Simulation summary

According to r2SCAN+rVV10, a configurationally random alloy of Zr0.267Hf0.733S3 (P21/m) has an average volume per atom of 21 Å3/atom.
At the r2SCAN level, a configurationally random alloy of AgAlSe1.792S0.208 (I-42d) shows an average volume per atom of 24 Å3/atom.
According to r2SCAN+rVV10, monoclinic NiIrSe4 (C2/m) has an average volume per atom of 19 Å3/atom.
At the r2SCAN level, Ca3CoRhO6 (R-3c) shows an average volume per atom of 12 Å3/atom.
According to r2SCAN+rVV10, tetragonal Sr3Ga2 (I4/mmm) has an average volume per atom of 34 Å3/atom.
According to r2SCAN, monoclinic CrRh2Se4 (C2/m) has an average volume per atom of 19 Å3/atom.
According to r2SCAN, a configurationally random alloy of Hf0.75V0.25B2 (P6/mmm) has an average volume per atom of 9 Å3/atom.
According to r2SCAN, a configurationally random alloy of RhMg0.5Ga0.5 (Pm-3m) has an average volume per atom of 14 Å3/atom.
At the r2SCAN+rVV10 level, a random alloy of Mg0.625Zn0.375Se (P63mc) shows an average volume per atom of 25 Å3/atom.
At the r2SCAN+U level, monoclinic ZrV2O6 (Cm) shows an average volume per atom of 11 Å3/atom.
At the r2SCAN level, maricite-type AgMgVO4 shows an average volume per atom of 12 Å3/atom.
According to r2SCAN, cubic TiTa3C4 (Pm-3m) has an average volume per atom of 11 Å3/atom.
At the r2SCAN+U level, a configurationally random alloy of NiMo0.625W0.375O4 (P2/c) shows an average volume per atom of 11 Å3/atom.
At the r2SCAN level, maldonite (Au2Bi) shows an average volume per atom of 22 Å3/atom. When it is measured, the volume is 20.87 Å³/atom (diffraction).
At the r2SCAN+rVV10 level, Ca2As (I4/mmm) shows an average volume per atom of 27 Å3/atom.
At the r2SCAN level, a configurationally random alloy of Ni3Ge0.5Sn0.5 (Pm-3m) shows an average volume per atom of 12 Å3/atom.
At the r2SCAN level, Gd2RuO6 (C2/c) shows an average volume per atom of 13 Å3/atom.
According to r2SCAN+rVV10, Na2H4TeO6 (C2/c) has an average volume per atom of 10 Å3/atom.
At the r2SCAN+rVV10 level, trigonal ZrTi2Te6 (P-31m) shows an average volume per atom of 29 Å3/atom.
According to r2SCAN+rVV10, ZrSe3 (P21/m) has an average volume per atom of 24 Å3/atom. In experiments on it, the volume is 23.74 Å³/atom (diffraction).
According to r2SCAN+rVV10, rock-salt LaAs (Fm-3m) has an average volume per atom of 29 Å3/atom. In experiments on it, the volume is 29.09 Å³/atom (diffraction).
At the r2SCAN level, rhombohedral barium titanate shows an average volume per atom of 13 Å3/atom. Measurements on it find a volume of 12.84 Å³/atom (diffraction).
At the r2SCAN+rVV10 level, a configurationally random alloy of HfS1.5Se1.5 (P21/m) shows an average volume per atom of 22 Å3/atom.
According to r2SCAN+U, a configurationally random alloy of Ca0.875Y0.125TiO3 (Pnma) has an average volume per atom of 11 Å3/atom.
According to r2SCAN+U, a configurationally random alloy of GdGa0.375V0.625O3 (Pnma) has an average volume per atom of 11 Å3/atom.
At the r2SCAN+rVV10 level, Sb(SO4)2 (P-3m1) shows an average volume per atom of 13 Å3/atom.
According to r2SCAN+rVV10, a random alloy of Cu2CdSnTe0.4S3.6 (I-42m) has an average volume per atom of 22 Å3/atom.
At the r2SCAN+rVV10 level, orthorhombic K5BiO (Immm) shows an average volume per atom of 34 Å3/atom.
According to r2SCAN+rVV10, tetragonal SrBiS2F (P4/nmm) has an average volume per atom of 23 Å3/atom. Experimentally, it has a volume of 22.98 Å³/atom (300 K, diffraction).
According to r2SCAN+rVV10, YbPdBi (F-43m) has an average volume per atom of 25 Å3/atom.
At the r2SCAN level, hexagonal EuAgP (P63/mmc) shows an average volume per atom of 22 Å3/atom. In the lab, EuAgP (P63/mmc) shows a volume of 22.46 Å³/atom (diffraction).
At the r2SCAN+U level, a configurationally random alloy of NiRh0.75Mn0.25F6 (R-3) shows an average volume per atom of 12 Å3/atom.